Computed values

crystal; space group; case; theory; result; experiment
Cs5S2Cl; P212121; -; r2SCAN+rVV10; magnetization M 0.00 Bohr magnetons per atom; -
hexagonal antiperovskite NaBa3N; -; -; r2SCAN+rVV10; atomic volume 42.7 Å3/atom; -
SrBe2N2; I4/mcm, No. 140; -; PBE; enthalpy of formation -1.04 eV atom⁻¹; -
Ta4Ge2B3; P63/mcm; -; r2SCAN; "density 12.40 g/cc; energy relative to competing phases 764 meV/atom; cohesive energy 6.37 eV atom⁻¹; density of states at the Fermi level 0.30 per eV per atom"; -
Ag2AuTl2In4; I4/mmm, No. 139; -; r2SCAN; magnetization M 0.00 Bohr magnetons per atom; -
ThNi2H6; P6/mmm, No. 191; -; r2SCAN; calculated band gap 0.00 eV; -
Fe3Co4Si; Im-3m, No. 229; transition: Curie; PBE linear response; "linear-response Curie–Weiss temperature ΘCW 1385 K; spin-wave bandwidth (linear response) 1172 meV"; -
grattarolaite (Fe3O3(PO4)); -; -; r2SCAN; "maximum local magnetic moment 3.71 μ_B; saturation magnetization 0.00 T; energy by which FM order is favored over the best competing order -247 meV per magnetic atom"; ordered moment = 4.14 μB (for Fe, at 4.5 K, by neutron diffraction, on a powder)
calcite lutetium borate; -; -; r2SCAN; "modulus of elasticity in shear 70 GPa; Young modulus 184 GPa"; -
Li2ScTl; Fm-3m, No. 225; -; PBEsol, harmonic; "PBEsol frequency of the lowest zone-center optical mode (imaginary given as negative) 130 cm⁻¹; PBEsol maximum zone-center phonon frequency without the nonanalytic term 387 cm⁻¹; minimum phonon wavenumber over wave vectors that double the unit cell (DFT-PBEsol, negative when imaginary) 62 cm⁻¹; PBEsol minimum phonon frequency ω_min (negative if imaginary, otherwise set to 0) 0 cm⁻¹; PBEsol highest phonon frequency ω_max 402 cm⁻¹; mean vibrational frequency calculated with the PBEsol functional 239 cm⁻¹"; -
LiMnPdGe; F-43m, No. 216; -; r2SCAN; enthalpy of formation -0.45 eV atom⁻¹; -
Rb2PtSbAs; Pnma, No. 62; -; r2SCAN; atomic volume 36.5 Å3/atom; -